Simulation summary

- Ge5SSeTe3 (space group R3m): HSE06 computed smallest direct gap 1.200 eV
- zinc-blende CdTe (space group F-43m), +1% biaxial strain in the (111) plane: CHGNet 0.3.0+D3(BJ) (machine-learned potential) volume 34.6 Å³ per atom [lab value: unstrained CdTe (F-43m): volume 34.01 Å³/atom (diffraction)]
- MgZnSSe (space group P63mc), at 4 GPa: LDA volume 20.6 Å³ per atom
- KScMnCl6 (space group P312): MACE-MPA-0 (machine-learned potential) (remark: doubtful: it relaxed to a cell whose proportions differ from the given one's by over 8%) lowest optical phonon at the zone centre (negative if imaginary) -66.36 cm⁻¹
- Ba5SSe4 (space group Immm): r²SCAN+D3(BJ)+SOC (remark: doubtful) mean electron mass 0.43 electron masses
- BaCuGa3 (space group I4mm), cell parameters taken from BaCuSn3: LDA computed band gap 0.00 eV
- Ru4NiPdAl4 (space group Amm2): r²SCAN+rVV10 energy of formation -0.45 eV per atom
- Ba4SrAu2S7O (space group Cm), (100) plane strained biaxially by +3%, remaining dimensions unchanged: PET-MAD-S 1.6 (machine-learned potential) lowest optical phonon at the zone centre (negative if imaginary) 40.14 cm⁻¹
- BaLaCuS2Se (space group Cmcm): HSE06 lattice constant a 4.188 Å, lattice constant b 13.81 Å, lattice constant c 11.12 Å, density 4.984 g/cm³, mean distance to the nearest neighbour 2.618 Å
- ZnYPd2 (space group P4/mmm): PBEsol lowest optical phonon at the zone centre (negative if imaginary) 100.4 cm⁻¹
- Ba2CoSbO6 (space group Fm-3m): SCAN (remark: not the ground state; doubtful: it includes the strain energy of another functional's geometry) energy of formation -2.23 eV per atom
- In3Ga2As4P (space group R3m): HSE06 computed smallest direct gap 0.534 eV
- CaMgAu2 (space group P4/mmm), shear strain of +2.4% between the [100] and [001] directions: PBEsol lowest optical phonon at the zone centre (negative if imaginary) 62.35 cm⁻¹
- Al4AsSb3 (space group Amm2), at 1 GPa: PBEsol lowest optical phonon at the zone centre (negative if imaginary) 43.19 cm⁻¹, mean lattice thermal conductivity at 300 K 27.67 W/(m K), mean lattice thermal conductivity at 300 K with a single isotope of each element 28.11 W/(m K)
- Ga4AlAs2Bi3 (space group Imm2): PET-OMat-S (machine-learned potential) bulk modulus 42 GPa
- Hf3TaO (space group Pm-3m), uniaxial strain ∥ [110]: +3%: r²SCAN lowest optical phonon at the zone centre (negative if imaginary) 102.2 cm⁻¹
- Pt3Te2 (space group R32): r²SCAN resistivity at 300 K 21.3 μΩ cm
- Na2YAgI6 (space group R3): PBEsol bulk modulus 11 GPa
- InGa6N4Sb3 (space group Cm): r²SCAN (remark: doubtful: the result may have an error that comes from the set-up or the analysis) mean distance from the N site to its 4 nearest neighbours 2.063 Å
- Ga2Se2S (space group Cm), -3% isotropic strain within the (100) plane: PET-OMAD-S+D3(BJ) (machine-learned potential) volume 20.0 Å³ per atom
- Sn2V2CGe3 (space group Pmm2): PBEsol density of states within about 0.2 eV of the Fermi level 0.696 states/eV per atom, spin polarisation near the Fermi level 4.08 %, largest spin moment on one atom 0.235 μB
- Mg2OS (space group Pmmn), at 4 GPa: vdW-DF2 volume 14.3 Å³ per atom
- Sr2AuNi2 (space group Immm): PBEsol density of states within about 0.2 eV of the Fermi level 0.546 states/eV per atom, shear modulus (Hill average) 28.30 GPa, Young's modulus (Hill average) 74.28 GPa, Drude plasma energy (mean over directions) 3.429 eV, resistivity times mean free path, ρλ (mean over directions) 18.74 10⁻¹⁶ Ω m², Poisson's ratio (Hill average) 0.312
- CdGeSe2 (space group P4/mmm): rVV10 lowest optical phonon at the zone centre (negative if imaginary) -99.76 cm⁻¹